Computed values

iridium monosilicide (P2₁3, no. 198); r2SCAN meta-GGA (remark: without LO-TO splitting); ω_max(Γ): 350 cm-1
W₂Ta₂Se₇Te (P3m1, no. 156); rev-vdW-DF2; formation energy per atom: -0.60 eV/atom
zirconium disulfide (P3̄m1, no. 164), -2.25% (0001) biaxial strain; PBE+D3(BJ); lowest optical-branch frequency at the BZ center (negative for an imaginary mode): 157.8 cm-1; mean high-frequency relative permittivity: 11.23; vs experiment: unstrained ZrS2 (CdI2 type, P-3m1): electronic permittivity 9.23 (in the basal plane, 298 K, infrared reflectance)
cobalt chromite (F4̄3m, no. 216), -2.25% (111) biaxial strain; DFT (PBEsol); highest spin moment of any atom: 2.680 Bohr magnetons
Co₃NiSi₈ (C2/m, no. 12); GFN1-xTB (tight binding); average volume per atom: 13.9 Å³/atom
calcite-type indium borate (R3̄c, no. 167); TPSS; theoretical energy band gap: 3.03 eV; vs experiment: band gap 5.4 eV (powder)
La₃Fe₅TiO₁₄ (P321, no. 150); PBE+U; average volume per atom: 13.6 Å³/atom
hexagonal barium zirconium selenide (P6₃/mmc, no. 194); MACE-MPA-0 (machine-learned potential); lowest optical-branch frequency at the BZ center (negative for an imaginary mode): -46.26 cm-1
LaScNiO4 (I4mm), at 6 GPa; DFT (PBE); theoretical energy band gap: 0.00 eV
Fe₃CoB₄ (Pm, no. 6); PET-OMat-S (machine-learned potential); average volume per atom: 7.9 Å³/atom
PbGe₃Si₂N₈ (C2, no. 5); mBJ; orientationally averaged effective hole mass (harmonic average): 1.545 m_e
Pb3HgS2Se2 (Cm); GLLB-SC; conduction-band effective mass: 0.34 m_e
Na₄CuO₃ (Cc, no. 9); DFT (PBEsol); average volume per atom: 14.3 Å³/atom
La₂ZnO₄ (Cmce, no. 64); SCAN (remark: doubtful: it includes the strain energy of another functional's geometry); formation energy per atom: -3.13 eV/atom
Ba₃HfZr₂O₉ (Cmmm, no. 65), -1.5% (001) biaxial strain; DFT (PBEsol); conduction-band effective mass: 0.46 m_e
Ba2RuTaO6 (P4/mmm); AM05; average volume per atom: 13.2 Å³/atom
InGaNSb (P3m1, no. 156); HSE06 hybrid DFT; theoretical energy band gap: 0.00 eV
Cr3Si-type triniobium aluminide, -1% (001) biaxial strain; CHGNet 0.3.0 (machine-learned potential); average volume per atom: 17.5 Å³/atom
SrFI (P63/mmc); DFT (PBE); theoretical minimum direct energy gap: 3.685 eV
KBiO2 (R-3m); MACE-MPA-0 (machine-learned potential) (remark: without LO-TO splitting); ω_max(Γ): 360 cm-1
Al₂NP (P6̄m2, no. 187); rVV10; average volume per atom: 21.2 Å³/atom
TaNbV₂N₄ (Pmm2, no. 25), +3% (001) biaxial strain; DFT (PBE); average volume per atom: 10.3 Å³/atom
AgAu₂ (Cmcm, no. 63), at the lattice parameters of PdAu₂; DFT (PBE); mean nearest-neighbour (NN) spacing: 2.873 Å; mean distance between the silver site and the 12 closest atoms: 2.884 Å
Cs₂CaV₄O₁₂ (P4/mmm, no. 123); PBE+U; theoretical gap between occupied and unoccupied bands at the sampled k-points (may overestimate the band gap, reported as 0 below 0.1 eV): 2.65 eV
Ti₄CrN₃ (P6₃/mmc, no. 194); PET-OMat-S (machine-learned potential); isotropic shear modulus μ (Hill approximation): 96.29 GPa; Young's modulus E in the Hill approximation: 250.4 GPa; elastic stiffness c11: 342.8 GPa; elastic stiffness c12: 129.4 GPa; elastic stiffness c13: 131.3 GPa; elastic stiffness c33: 416.1 GPa
cubic perovskite BaNbO₃; MACE-MPA-0 (machine-learned potential); isotropic shear modulus μ (Hill approximation): 71.47 GPa; Young's modulus E in the Hill approximation: 186.1 GPa; elastic stiffness c11: 287.0 GPa; elastic stiffness c12: 90.88 GPa; elastic stiffness c44: 57.71 GPa; Poisson's ratio from the Hill-averaged bulk and shear moduli: 0.302
WMo3S8 (Pmm2), +2% biaxial strain in the (010) plane; r2SCAN+rVV10; lattice constant a: 3.238 Å; b: 12.32 Å; unit cell dimension c: 5.609 Å; ρ: 5.402 g/cm^3; mean nearest-neighbour (NN) spacing: 2.418 Å; shortest Mo–neighbor distance in the first coordination shell: 2.420 Å
ordered Sc₀.₅In₀.₅N (R3̄m, no. 166), under uniaxial strain of +1.5% in the [0001] direction; DFT (PBE); average volume per atom: 12.4 Å³/atom
InGaO3 (Cm), -0.8% uniaxial strain along [001]; r2SCAN meta-GGA; average volume per atom: 11.9 Å³/atom; vs experiment: unstrained InGaO3 (P63/mmc): volume 11.42 Å³/atom (diffraction)
CdMg₄SSe₄ (Imm2, no. 44); PET-OMat-S (machine-learned potential) (remark: without LO-TO splitting); ω_max(Γ): 337 cm-1
Bi₃SbTe₆ (Pm, no. 6), under uniaxial strain of +2.4% in the [100] direction; GFN1-xTB (tight binding); E_strained − E_unstrained: 2.268 meV atom⁻¹; axial stress under uniaxial loading (tensile positive): 1.027 GPa
Sr₂GaBiO₆ (Fm3̄m, no. 225); HSE06 hybrid DFT; theoretical minimum direct energy gap: 0.844 eV